Simulation summary

Q: What does HSEsol give for H4MgO2Cl2 [#12] (at the lattice parameters of H4FeO2Cl2)?
A: The calculated smallest direct gap is 6.669 eV.

Task: estimate the MACE-MPA-0 (machine-learned potential) result for HgZn2S3 [P63mc].
Answer: shear modulus (Hill average) 23.05 GPa, Young's modulus (Hill average) 61.26 GPa, elastic constant C11 89.44 GPa, elastic constant C12 46.12 GPa, elastic constant C13 37.42 GPa and elastic constant C33 118.0 GPa

Q: What does PBEsol give for Ni4GeSi3 [#4]?
A: The shortest distance from Ge to its first shell of neighbours is 2.325 Å and the longest distance from Ge to its first shell of neighbours is 2.723 Å.

Q: What does PBEsol give for Co3Pt2Cu3 [#99] ((001) plane strained biaxially by -1%)?
A: The net moment is 0.7 μB/atom.

Task: estimate the PBE+D2 result for Na2HCl [#166] ((0001) plane strained biaxially by +3%).
Answer: volume 18 Å³/atom

When NiFe (P4/mmm) is measured, the volume is 11.49 Å³/atom (diffraction).
Task: estimate the WC result for tetrataenite (NiFe).
Answer: volume 11 Å³/atom

Task: estimate the GW (G0W0@PBE) result for Li3Bi [#194] (uniaxially strained by -0.8% along [0001]).
Answer: calculated smallest direct gap 1.446 eV

Q: What does PBE+U give for hexagonal GdInO3?
A: The net moment is 0.0 μB/atom.

Q: What does SevenNet-l3i5 (machine-learned potential) give for WTi3O8 [#21] ((010) plane strained biaxially by +1.5%)?
A: The energy relative to the unstrained cell is 3.960 meV/atom and the mean in-plane stress, positive in tension is 3.479 GPa.

Q: What does r2SCAN give for a freestanding sheet of W2SSe3 (in-plane uniaxial ε = +1%, ⊥ shortest lattice translation)?
A: The calculated band gap is 1.6 eV.

As measured, TiO2 (P42/mnm) has a bulk modulus of 210 GPa (rutile).
Task: estimate the GFN1-xTB (tight binding) result for rutile TiO2 [#136].
Answer: bulk modulus 145 GPa

Q: What does PBE give for GeSi5C6 [Cm]?
A: The hole mass (harmonic mean over directions) is 0.478 m_e.